crystal	space group	case	measured	method	V/N [Å3/atom]
In7AlAs8	F-43m	-	-	HSE06	28
Th2NSbO	P3m1	-	-	SevenNet-0 (machine-learned potential)	22
CdHg2Zn2Te5	R3m	-	-	LDA	31
Y2Fe2CSi2	C2/m	-	-	HSE06	15
6H-SiC	P6_3mc	at 5 GPa	SiC (6-layer polytype, P63mc) at ambient pressure: volume 10.36 Å³/atom (diffraction)	PET-OMat-S (machine-learned potential)	10
WMo2C3	Cm	-	-	r2SCAN	10
L12 Ni3Al	-	+3.6% biaxial strain in the (110) plane	-	EAM (force field)	12
La2AgCd3	P-6m2	-	-	HISS+SOC	26